When Zn3Al2Ge3N8 in #35 (at 7.5 GPa) is calculated with DFT (PBEsol), the volume is 11 Å³/atom.
We ran DFT (r2SCAN) on TiRuIr2Si8 in #10 (at 4 GPa) and found that its volume is 15 Å³/atom.
When CsFeZn3F9 in #188 is calculated with PBE+U, the energy of formation is -2.6 eV/atom.
When a sheet of VSn2S6 is calculated with DFT-LDA, the work function is 6.1 eV.
We ran HSE06@PBE on ordered Ga0.75Al0.25P in #8 and found that its calculated smallest direct gap is 2.328 eV.
When NaI in #225 (at 2 GPa) is calculated with DFT (r2SCAN), the melting point is 1293 K. Experiment gives NaI (rock-salt, Fm-3m) at ambient pressure a melting point of 661 °C.
We ran RPBE on an isolated sheet of NiO (+2.4% uniaxial strain in its plane, at right angles to a shortest lattice vector) and found that its density of states within about 0.2 eV of the Fermi level is 0.646 states/eV per atom, its spin polarisation near the Fermi level is -51.39 %, its largest spin moment on one atom is 1.038 μB, its energy relative to the unstrained cell is 5.175 meV/atom and its uniaxial stress, positive in tension is 1.815 N/m.
When TaWC2 in #187 is calculated with SCAN, the density of states within about 0.2 eV of the Fermi level is 0.371 states/eV per atom and the mean Fermi velocity is 6.763 10⁵ m/s.
When Pb6O in #163 (-2% biaxial strain in the (0001) plane) is calculated with DFT (PBEsol), the lattice constant a is 5.946 Å, the lattice constant c is 11.95 Å, the density is 11.43 g/cm³, the mean distance to the nearest neighbour is 2.527 Å, the shortest distance from O to its first shell of neighbours is 2.527 Å and the longest distance from O to its first shell of neighbours is 2.527 Å.
When Al3B3N4As2 in Amm2 is calculated with PBE+D3(BJ), the hole mass (harmonic mean over directions) is 0.446 m_e.
We ran PET-MAD-S 1.6 (machine-learned potential) on PbGe3Si2N8 in #5 and found that its shear modulus (Hill average) is 99.83 GPa and its Young's modulus (Hill average) is 257.1 GPa.
We ran PBE0 on ordered MgS0.25Se0.5Te0.25 in #156 and found that its calculated smallest direct gap is 3.110 eV.
When tetragonal PbTiO3 (at 5 GPa) is calculated with PBE0, the calculated smallest direct gap is 3.699 eV.
When LaNiSi in I41md (-4.5% biaxial strain in the (001) plane) is calculated with DFT (PBEsol), the volume is 19 Å³/atom.
When NbCoNiSi2 in #119 is calculated with DFT (PBE) (remark: doubtful: it includes the strain energy of another functional's geometry), the energy of formation is -0.5 eV/atom.
When Fe7O8 in #166 (-3% uniaxial strain along [0001]) is calculated with DFT (PBEsol) (remark: doubtful), the mean distance to the nearest neighbour is 2.065 Å and the shortest distance from Fe to its first shell of neighbours is 2.041 Å.
When cotunnite HfO2 in #62 (at 3 GPa) is calculated with PBE0@PBE, the calculated smallest direct gap is 5.838 eV. When HfO2 (monoclinic, P21/c) at ambient pressure is measured, the smallest direct gap is 5.61 eV (powder, 300 K, diffuse reflectance).
When rock-salt HfC in Fm-3m is calculated with LAK, the volume is 13 Å³/atom.
We ran MACE-MPA-0 (machine-learned potential) on Co3Rh in R-3m and found that its shear modulus (Hill average) is 110.0 GPa, its Young's modulus (Hill average) is 280.9 GPa, its elastic constant C11 is 393.1 GPa, its elastic constant C12 is 141.6 GPa, its elastic constant C13 is 107.8 GPa and its elastic constant C33 is 387.8 GPa.
When VSe2 in P-3m1 is calculated with DFT-LDA (remark: not the ground state), the density of states within about 0.2 eV of the Fermi level is 0.710 states/eV per atom, the mean Fermi velocity is 3.342 10⁵ m/s, the spin polarisation near the Fermi level is 0.87 %, the shear modulus (Hill average) is 34.04 GPa, the Young's modulus (Hill average) is 83.14 GPa and the elastic constant C11 is 168.3 GPa.
We ran DFT (PBE) on ordered Zr0.25Hf0.75O2 in #12 and found that its energy relative to the P-4m2 order is 0.325 meV/atom.
When an isolated sheet of TaSe2 is calculated with DFT (PBE), the density of states within about 0.2 eV of the Fermi level is 0.801 states/eV per atom.
When ScGaO3 in P63/mmc is calculated with rSCAN (remark: doubtful: it includes the strain energy of another functional's geometry), the energy relative to the C2/m structure is -82.39 meV/atom.
When Sr2CaSn3O9 in #123 (at 4.5 GPa) is calculated with CHGNet 0.3.0 (machine-learned potential), the volume is 13 Å³/atom.